First-principles data

formula & symmetry & case & method & theoretical band gap [eV] & measured \\
\hline
YGa2Al3N6 & P3m1 & - & HSE06@PBE & 3.2 & - \\
Pb$_2$HfSnO$_6$ & No. 123 & - & MS2 & 2.4 & - \\
CsCNS & No. 62 & - & HSE06@PBE & 5.4 & - \\
Lu$_2$GaAlO$_6$ & No. 146 & with the lattice vectors of In$_2$GaAlO$_6$ & HSEsol & 5.8 & - \\
Sr2PbTiO6 & P4/mmm & - & HSE06 & 1.4 & - \\
rhombohedral BaTiO$_3$ & No. 160 & - & HSE06 & 3.8 & BaTiO3 (P4mm): band gap 3.25 eV \\
Cd2GaTaP4 & Pmm2 & on the lattice of Cd2GaTaAs4 & PBEsol & 0.1 & - \\
zincblende CuBr & - & - & HSE06+D3(BJ) & 2.1 & band gap 2.91 eV (γ, 298 K, direct) \\
Hf5Zr2N7 & C2/m & at 6 GPa & PBE & 0.0 & - \\
PtPdAuCd & No. 10 & +3% (001) biaxial strain & PW91 & 0.0 & - \\
W$_2$Mo$_2$S$_5$Se$_3$ & No. 8 & - & GW (G0W0@PBE) & 1.2 & - \\
InGaTe$_2$ & - & nanosheet & PBE & 1.3 & - \\
AlB$_3$N$_4$ & No. 25 & - & B3LYP & 4.5 & - \\
HfWAg$_2$S$_4$ & No. 156 & at p = 1 GPa & PBEsol & 0.0 & - \\
Sn3SiC4 & P-43m & -0.75% biaxial strain in the (001) plane & r2SCAN & 1.9 & - \\
MgSn$_5$O$_6$ & No. 8 & at p = 10 GPa & HSE06 & 0.4 & - \\
LaNbO$_4$ & No. 115 & - & SCAN & 1.8 & LaNbO4 (monoclinic fergusonite, C2/c): band gap 4.35 eV (powder, UV-vis diffuse reflectance) \\
wurtzite ZnO & P63mc & -1.6% biaxial strain in the (0001) plane & HSE06@PBE & 2.6 & unstrained ZnO (P63mc): band gap 3.2 eV (300 K) \\
SiGe & No. 187 & - & PBEsol0 & 1.5 & Si0.5Ge0.5 (alloy, amorphous): optical gap 1.45 eV (film, hydrogenated a-Si,Ge:H, about 50 at.% Ge, glow discharge, Tauc plot) \\
GaInAsSb & R3m & +4.5% uniaxial strain along [0001] & LDA & 0.0 & - \\
CaLi$_2$ZrS$_4$ & No. 7 & - & PBEsol & 1.6 & - \\
TiFeO3 & R3c & - & mBJ & 1.2 & - \\
YCdSn$_2$ & No. 38 & - & PBE & 0.0 & - \\
TaTiO$_4$ & No. 65 & -0.75% (100) biaxial strain & PBE & 0.0 & - \\